Computed values

HSE06 predicts that H in an interstitial position (H_i) in monoclinic BiSb3Te6 (space group Cm, monoclinic) has a transition level above valence band (+1/-1) of 0.35 eV and a transition level below conduction band (+1/-1) of 0.17 eV. r²SCAN predicts that Mg6IrZn5 (space group P2/m) has a field gradient Vzz (Ir) of -7.04 ×10²¹ V/m², a field gradient's asymmetry (Ir) of 0.50, a quadrupole coupling size (Ir) of 139 MHz and a highest NQR line (Ir) of 72.3 MHz. r²SCAN predicts that rhombohedral Li4OsH6 (space group R-3c, rhombohedral) (evaluated at temperature T = 300 K) has a lattice thermal conductivity (c) of 4.9 W/(m K). HSE06 + SOC predicts that mobile electrons in β-potassium ditelluride has a Seebeck coefficient at 300 K (doping 1e+21 per cm³) of -29 μV/K. r²SCAN gives Mg3TiIr4 (space group P4/mmm) a field gradient Vzz (Ir) of -4.40 ×10²¹ V/m² and a field gradient's asymmetry (Ir) of 0.05. r²SCAN predicts that rhombohedral Ba3YIrO6 (space group R-3c, rhombohedral) has a field gradient Vzz (Ir) of 3.94 ×10²¹ V/m², a field gradient's asymmetry (Ir) of 0.00, a quadrupole coupling size (Ir) of 77.8 MHz and a highest NQR line (Ir) of 38.9 MHz. DD-RSH-CAM predicts that interstitial Ti in alpha-TiNBr (space group Pmmn) has a transition level above valence band (+4/+3) of 0.73 eV and a transition level below conduction band (+4/+3) of 1.45 eV. r²SCAN predicts that monoclinic Sr3CuN2 (space group C2/c, monoclinic) has a field gradient Vzz (Cu) of -12.9 ×10²¹ V/m², a field gradient's asymmetry (Cu) of 0.10, a quadrupole coupling size (Cu) of 68.4 MHz, a highest NQR line (Cu) of 34.3 MHz, a field gradient Vzz (N) of -1.79 ×10²¹ V/m² and a field gradient's asymmetry (N) of 0.70. r²SCAN predicts that BaMg2AuIn (space group I4mm) has a field gradient Vzz (Au) of -10.2 ×10²¹ V/m², a field gradient's asymmetry (Au) of 0.00, a quadrupole coupling size (Au) of 135 MHz and a highest NQR line (Au) of 67.4 MHz. r²SCAN + SOC gives mobile electrons in tetragonal Hf3Ir5B2 (space group P4/mbm, tetragonal) (remark: The undoped crystal's own electrons and holes change the coefficient by 10 μV/K or more up to 10²¹ per cm³ at 300 K, up to 10²¹ at 600 K and up to 10²¹ at 900 K, and the second set's often at heavier doping and lower temperature too. Those values hang on the overlap, and on giving electrons and holes the same relaxation time. r2SCAN can close a real gap. HSE06 gives these bands no gap) a Seebeck coefficient at 600 K (doping 1e+21 per cm³) of -2 μV/K. r²SCAN predicts that Ir-193 Mossbauer data on rhombohedral Rb2MnIr3O12 (space group R-3m, rhombohedral) has a quadrupole splitting (Ir) of -2.71 mm/s, a field gradient Vzz (Ir) of -17.5 ×10²¹ V/m² and a field gradient's asymmetry (Ir) of 0.07. r²SCAN + SOC predicts that tetragonal Ti2MnFe (space group P4/mmm, tetragonal) has an orbital moments (spins along c, Ti) of -0.014 μB, an orbital moments (spins along c, Mn) of 0.009 μB, an orbital moments (spins along c, Fe) of 0.031 μB, an orbital moments (spins along a, Ti) of -0.015 μB, an orbital moments (spins along a, Mn) of 0.011 μB and an orbital moments (spins along a, Fe) of 0.032 μB. r²SCAN gives monoclinic K3Cd2OsO6 (space group C2/m, monoclinic) a field gradient Vzz (Os) of 4.25 ×10²¹ V/m², a field gradient's asymmetry (Os) of 0.26, a quadrupole coupling size (Os) of 88.3 MHz and a highest NQR line (Os) of 44.7 MHz. r²SCAN+rVV10 and r²SCAN gives hexagonal Ba3SbBO3 (space group P63/mmc, hexagonal) a hole polaron mass of 1.8 m_e. HSE06 + SOC gives hole carriers in monoclinic sodium cuprate(III) (space group C2/m, monoclinic) a Seebeck coefficient at 300 K (doping 1e+18 per cm³) of 692 μV/K, a Seebeck coefficient at 300 K (doping 1e+19 per cm³) of 494 μV/K, a Seebeck coefficient at 300 K (doping 1e+20 per cm³) of 301 μV/K and a Seebeck coefficient at 300 K (doping 1e+21 per cm³) of 154 μV/K. r²SCAN+rVV10 gives orthorhombic Bi2In3S7 (space group Cmc21, orthorhombic) a rms displacement along one axis at 298 K (Bi) of 0.130 Å, a rms displacement along one axis at 298 K (In) of 0.137 Å and a rms displacement along one axis at 298 K (S) of 0.134 Å. r²SCAN with HSE06 band edges predicts that an In antisite on the Ba site (In_Ba) in cubic barium indium niobate (space group Fm-3m, cubic) (growth conditions giving the lowest defect formation energy) has a formation energy with Fermi level at valence band top (charge +1) of -0.52 eV. r²SCAN gives Pt2RhSb (space group Cmmm) a field gradient Vzz (Pt) of -23.2 ×10²¹ V/m² and a field gradient's asymmetry (Pt) of 0.09. r²SCAN gives hexagonal Ca3IrIn3Ge2 (space group P-62m, hexagonal) a field gradient Vzz (Ir) of 6.54 ×10²¹ V/m² and a field gradient's asymmetry (Ir) of 0.00. HSE06 + SOC predicts that marcasite-type FeSe2 (space group Pnnm) has a undoped conductivity over relaxation time (900 K) of 0.00044 ×10¹⁸ per Ω m s. r²SCAN + SOC predicts that tetragonal TaVFe2 (space group P4/mmm, tetragonal) has an orbital moments (spins along c, V) of -0.013 μB and an orbital moments (spins along a, Ta) of 0.005 μB. r²SCAN+rVV10 gives the MoSe2/Bi2Te3 vdW heterojunction an interface dipole of 0.009 eV. r²SCAN+rVV10 gives orthorhombic Rb3AuI2 (space group Immm, orthorhombic) a field gradient Vzz (Au) of 1.13 ×10²¹ V/m², a field gradient's asymmetry (Au) of 0.19, a quadrupole coupling size (Au) of 15.0 MHz and a highest NQR line (Au) of 7.55 MHz. r²SCAN gives orthorhombic Tl2BaIrO6 (space group Pmn21, orthorhombic) a net spin moment (with spin-orbit coupling) of 0.97 μB per formula unit. HSE06 + SOC gives hole carriers in cubic CdPd3O4 (space group Pm-3n, cubic) a Seebeck coefficient at 600 K (doping 1e+18 per cm³) of -58 μV/K, a Seebeck coefficient at 600 K (doping 1e+19 per cm³) of 283 μV/K, a Seebeck coefficient at 600 K (doping 1e+20 per cm³) of 328 μV/K and a Seebeck coefficient at 600 K (doping 1e+21 per cm³) of 173 μV/K. HSE06 + SOC predicts that holes in Pb2(C2O4)Cl2 (space group C2/m) has a highest power factor over relaxation time (300 K) of 24 ×10¹⁰ W/(m K² s), a highest power factor over relaxation time (600 K) of 47 ×10¹⁰ W/(m K² s) and a highest power factor over relaxation time (900 K) of 55 ×10¹⁰ W/(m K² s). r²SCAN predicts that rhombohedral CuRhF6 (space group R-3, rhombohedral) (evaluated at temperature T = 300 K) has a lattice thermal conductivity (a) of 9.2 W/(m K), a lattice thermal conductivity (b) of 9.2 W/(m K) and a lattice thermal conductivity (c) of 14 W/(m K). r²SCAN+rVV10 gives hexagonal LaAu3(CN)6·3H2O (space group P63/mcm, hexagonal) a field gradient Vzz (Au) of -81.8 ×10²¹ V/m² and a field gradient's asymmetry (Au) of 0.14. r²SCAN+rVV10 predicts that SiO2(001) [I-42d]/RbCaF3(100) [Pm-3m] has a work of separation of 0.57 J/m² and an interface dipole of 1.51 eV. G₀W₀@r²SCAN, plus r²SCAN's shift by spin-orbit coupling predicts that orthorhombic indium vanadate (geometry: r2SCAN) has a calculated band gap of 5.2 eV. r²SCAN with HSE06 band edges gives Nb on Zr's site in Zr2ON2 (space group P1) (site 1a at 0.0 0.49 0.51, in the growth that favours it most) (remark: further charges may be stable) a formation energy with Fermi level at valence band top (charge +1) of -1.48 eV. Experiment gives RbCuZrSe3 (Cmcm) a band gap of 0.95 eV (diffuse reflectance). G₀W₀@PBE predicts that orthorhombic RbCuZrSe3 (space group Cmcm, orthorhombic) (r2SCAN+rVV10 optimized structure) has a calculated band gap of 1.2 eV.